| Crystal | Symmetry | Case | Theory | Remark | Volume [Å^3/atom] | experiment |
|---|---|---|---|---|---|---|
| hP12-WB2 | - | (10-10) biaxial strain, ε = -2.4% | PET-OMat-S (machine-learned potential) | - | 9 | unstrained WB2 (P63/mmc): volume 8.91 Å³/atom (diffraction) |
| Zr5C3Si2 | R-3m | at p = 3 GPa | PET-OMat-S (machine-learned potential) | - | 15 | - |
| Sr2MnVO6 | Fm-3m | - | PBEsol | doubtful | 11 | - |
| Ti2AlC MAX phase | - | at p = 3 GPa | PBE | - | 14 | - |
| Cu2PdSn | P2_1/m | (001) biaxial strain, ε = -1% | PBEsol | - | 14 | - |
| rock-salt CsCl | Fm-3m | at p = 3 GPa | LAK | - | 37 | CsCl (Fm-3m) at ambient pressure: volume 43.24 Å³/atom (diffraction) |
| MgFeGe | P-62m | - | SevenNet-0 (machine-learned potential) | - | 15 | - |
| Co4B3 | C2/c | (100) biaxial strain, ε = +1.5% | MACE-MPA-0 (machine-learned potential) | - | 8 | - |
| Sc3AlN4 | Cmmm | -1% uniaxial deformation along [001] | CHGNet 0.3.0 (machine-learned potential) | - | 11 | - |
| HfPtS4 | P2/m | - | PBE+D3(BJ) | - | 20 | - |
| BaScAg2Sb4 | P4mm | - | PET-OMAD-S (machine-learned potential) | - | 25 | - |
| Ti4Cu5Ni | P4/mmm | - | PBEsol | - | 13 | - |